Calculated properties

r²SCAN+rVV10 gives monoclinic lanthanum indium aluminum sulfide (LaIn2AlS6) (C2/c) an effective mass of electrons of 0.78 mₑ.

HSE06 predicts that orthorhombic metaboric acid (H3B3O6) has a calculated lowest direct bandgap of 8.29 eV and a calculated band gap including spin-orbit coupling of 8.24 eV.

In experiments on Rb2PbO3 (Pnma), the density is 5.84 g/cm³ (single crystal, X-ray density, X-ray diffraction). r2SCAN gives orthorhombic rubidium lead oxide (Rb2PbO3) (Pnma) an energy above the hull (EAH) of 0.0 meV/atom, a cohesive energy per atom of 3.49 eV atom⁻¹, a ρ_calc of 5.79 g/cm³ and a spin-orbit-corrected formation energy per atom of -1.315 eV atom⁻¹.

HSE06 predicts that monoclinic thallium selenide (Tl2Se3) (C2/c) has a calculated E_gap of 1.1 eV.

r2SCAN gives tetragonal ScZr2Cu intermetallic (P4mm) a magnetic moment on the scandium atom of 0.18 Bohr magnetons.

r²SCAN+rVV10 predicts that monoclinic Tl3ScSb2Se6 (C2/m) has an atomic volume of 27 A^3/atom.

r²SCAN+U predicts that tetragonal magnesium nickel manganese oxide (Mg6NiMnO8) (P4/mmm) has an atomic volume of 10 A^3/atom.

r2SCAN gives Sc2TiAgN (P4/mmm) a d_NN(Ti–N) of 2.06 Å, a d_NN(Sc–N) of 2.22 Å and a d_NN(Sc–Ag) of 3.03 Å.

r2SCAN predicts that trigonal magnesium aluminum silicide (MgAl2Si2) (P-3m1) has a reflectance at a wavelength of 450 nm of 60 %, a reflectance at a wavelength of 550 nm of 54 %, a reflectance at a wavelength of 633 nm of 49 % and a reflectance at a wavelength of 650 nm of 48 %.

r2SCAN gives cubic chromium sulfide (Cr3S4) (Fd-3m) a real part of the dielectric constant at a wavelength of 633 nm of 4.4 and an imaginary part of the relative permittivity at 633 nm of 8.5.

r2SCAN gives tetragonal Sc4ZrCo intermetallic (P4/mmm) a Zr-site V_zz of 1.84 ×10²¹ V/m², a Zr-site field-gradient asymmetry parameter of 0.00, an absolute value of the nuclear quadrupole coupling constant of zirconium of 7.85 MHz, a highest Zr NQR frequency of 2.35 MHz, a Co-site V_zz of 0.96 ×10²¹ V/m² and a Co-site field-gradient asymmetry parameter of 0.00.

r²SCAN+U predicts that rhombohedral iron aluminum oxide (FeAlO3) (R-3) has a C15 of 15.4 GPa.

r2SCAN predicts that Cs2NaEuF6 (Fm-3m) has a conduction-band density-of-states effective mass of 14 mₑ, a N_c at 300 K of 1.3e+21 per cm³, an energy distance to the bottom of the conduction band of opposite spin of 3.74 eV, a density of states effective mass of holes of 35 mₑ, a valence band effective density of states N_v at 300 K of 5.1e+21 per cm³ and a splitting between the top valence band and the next same-spin band of 0.00 eV.

r²SCAN+U gives AgCoF4 (C2/m) an Ag 4d orbital occupancy per atom of 9.9, an occupied Ag 4d band centre relative to the VBM of -1.06 eV, a Co 3d orbital occupancy per atom of 6.6, an occupied Co 3d band centre relative to the VBM of -5.85 eV, a F 2p orbital occupancy per atom of 5.7 and an occupied F 2p band centre relative to the VBM of -4.18 eV.

r2SCAN gives davidlloydite (Zn3(AsO4)2·4H2O) an effective mass of electrons of 0.44 mₑ.

r²SCAN+rVV10 gives trigonal RbCdSbBr6 (P312) a d_NN(Cd–Br) of 2.78 Å, a d_NN(Sb–Br) of 2.82 Å and a d_NN(Rb–Br) of 3.36 Å.

Experiment gives CaAuIn (Pnma) a volume of 23.72 Å³/atom (diffraction). r2SCAN gives CaAuIn (P-6m2) an atomic volume of 24 A^3/atom.

r2SCAN gives orthorhombic Mg6RhAu5 intermetallic (Cmmm) a calculated band gap including spin-orbit coupling of 0.00 eV.

r²SCAN+rVV10 gives monoclinic PdSiSeS2 (C2/m) an incompressibility of 28 GPa.

r2SCAN gives monoclinic Am2O2I (C2/m) a shear elastic modulus of 22.9 GPa, a modulus of elasticity in tension of 59.8 GPa, a Poisson's ratio of 0.30, a ρ_calc of 9.50 g/cm³, a modulus of hydrostatic compression of 48.6 GPa and an A^U of 0.48.

r2SCAN predicts that tetragonal yttrium manganese copper germanide (YMnCuGe2) (I-4m2) has an unscreened plasma frequency of 3.76 eV, an rms Fermi velocity ⟨v_F²⟩^(1/2) of 4.69 ×10⁵ m/s, a ρλ of 19.1 ×10⁻¹⁶ Ω m², a lowest plasma frequency ω_p of 3.65 eV, a maximum plasma frequency of 3.97 eV and a best-axis ρλ of 15.0 ×10⁻¹⁶ Ω m².

r2SCAN predicts that orthorhombic Ti6C4P (Cmcm) has a lightness in the CIE L*a*b* color space of 74, a CIELAB red-green coordinate a* of 1, a b* value of 0.00 and a chroma C* of 1.

r2SCAN gives Ti4CoPd3 (P4/mmm) a 400–700 nm absorption cross section per volume of a sphere in water in the small-particle limit of 16 μm²/μm³ and a 700–1350 nm absorption cross section per volume of a sphere in water in the small-particle limit of 5.5 μm²/μm³.

r2SCAN gives tetragonal TaRhPd2 intermetallic (P4/mmm) a real part of the dielectric constant at a wavelength of 633 nm of 19 and an imaginary part of the relative permittivity at 633 nm of 45.